crystal	symmetry	system	method	remark	result	lab value
rhombohedral Al4InN3As2	R3m	-	r²SCAN	-	ρ 4.349 g cm⁻³; ⟨d_NN⟩ 2.018 Å; cell length a 3.523 Å; c-axis length 44.18 Å; mean first-shell distance at the Al site 2.025 Å	-
rhombohedral YLi2RbCl6	R-3	at a pressure of 4 GPa	SG4	-	wavenumber of the lowest-lying optical phonon at the Brillouin zone centre (negative if imaginary) 53.32 cm⁻¹; average electronic part of the relative permittivity 2.833; n_avg (long-wavelength limit, mean over directions) 1.683; optical anisotropy Δn (n_e − n_o) -0.098	-
orthorhombic CuRhTa4	Cmmm	-	r²SCAN+SOC	-	near-Fermi-level density of states (DOS, window half-width ≈ 0.2 eV) 0.917 states/eV per atom	-
hexagonal Ga2S3	P61	+2% biaxial strain in the (0001) plane	r²SCAN	-	wavenumber of the lowest-lying optical phonon at the Brillouin zone centre (negative if imaginary) 45.18 cm⁻¹; average electronic part of the relative permittivity 5.341; n_avg (long-wavelength limit, mean over directions) 2.311; optical anisotropy Δn (n_e − n_o) 0.019	unstrained Ga2S3 (β, monoclinic, Cc): size of the birefringence = 0.0239 (single crystal); unstrained Ga2S3 (γ, F-43m): electronic permittivity = 5.8 (298 K, infrared reflectivity)
MgCd2SeSTe	Cm	-	PBEsol	-	ρ 4.787 g cm⁻³; ⟨d_NN⟩ 2.551 Å; S–neighbour distance averaged over the 4 closest atoms 2.522 Å; Se–neighbour distance averaged over the 4 closest atoms 2.624 Å	-
antiperovskite Mn3ZnN	Pm-3m	-	PBEsol	-	magnetic moment per atom 0.76 μ_B/atom	-
cubic SnIrHfLi	F-43m	-	mBEEF	-	V/N 16.1 Å^3/atom	-
tetragonal MoNb7	P4/mmm	-	HSE06	-	wavenumber of the lowest-lying optical phonon at the Brillouin zone centre (negative if imaginary) 96.20 cm⁻¹	-
cubic inverse perovskite Ca3GeO	-	-0.75% strain applied along the [001] axis	PBEsol	without LO-TO splitting	ω_max(Γ) 361 cm⁻¹	-
orthorhombic YLaO2BrI	Imm2	-	rVV10	-	formation energy from the elements -3.13 eV/atom	-
trigonal Pb2Ag2LaSr	P-3m1	-	r²SCAN	-	wavenumber of the lowest-lying optical phonon at the Brillouin zone centre (negative if imaginary) -28.44 cm⁻¹	-
Heusler Co2MnSi	-	(110) biaxial strain, ε = +3%	r²SCAN	-	V/N 11.3 Å^3/atom	unstrained Co2MnSi (Fm-3m): volume = 11.09 Å³/atom (diffraction)
monoclinic MoHf3Si2	P2/m	-	PBEsol	-	theoretical energy band gap 0.00 eV	-
tetragonal Pd2NbHf3	P4mm	-	WC	doubtful: the result may owe much to the strain of another method's geometry	near-Fermi-level density of states (DOS, window half-width ≈ 0.2 eV) 0.646 states/eV per atom	-
zinc-blende GaSb	F-43m	-	PET-OMAD-S (machine-learned potential)	-	bulk modulus 48 GPa	bulk modulus = 57 GPa (zincblende)
cubic GaNiFeMn	F-43m	-	r²SCAN	-	formation energy from the elements -0.15 eV/atom	-